DFT results

compound & space group & system & functional & remark & highest optical phonon frequency at Γ [cm-1] & experiment \\
\hline
cubic Rb2LiInF6 & Fm-3m, no. 225 & - & DFT-PBEsol & without LO-TO splitting & 484 & - \\
orthorhombic La2PdCu & Amm2, no. 38 & - & DFT-PBEsol & without LO-TO splitting & 132 & - \\
cubic RuPdGa2 & Fm-3m, no. 225 & - & DFT-HSE06 & without LO-TO splitting & 196 & - \\
orthorhombic Hf2CrN3 & Immm, no. 71 & - & DFT-PBEsol & without LO-TO splitting & 637 & - \\
monoclinic LuSbO4 & C2/m, no. 12 & - & DFT-r2SCAN & without LO-TO splitting & 848 & - \\
tetragonal GaIn2AlN4 & I-4, no. 82 & - & DFT-r2SCAN & without LO-TO splitting & 681 & - \\
triclinic NO2 & P-1, no. 2 & at 2 GPa & optPBE-vdW & without LO-TO splitting & 1722 & NO2 (Im-3) at ambient pressure: highest zone-centre phonon 1724 cm⁻¹ (Raman) \\
orthorhombic Ge4SeTe3 & Cmmm, no. 65 & - & DFT-PBEsol & without LO-TO splitting & 177 & - \\
monoclinic Hg2Zn4TeSSe4 & C2, no. 5 & - & DFT-HSE06 & without LO-TO splitting & 284 & - \\
trigonal Sn2PtS5Se & P3m1, no. 156 & - & rVV10 & without LO-TO splitting & 326 & - \\
orthorhombic Y2Ir2Ag & Immm, no. 71 & - & PET-OMat-S (machine-learned potential) & without LO-TO splitting & 190 & - \\
orthorhombic Cu2HgSiSe2Te2 & Fmm2, no. 42 & - & DFT-PBEsol & without LO-TO splitting & 372 & - \\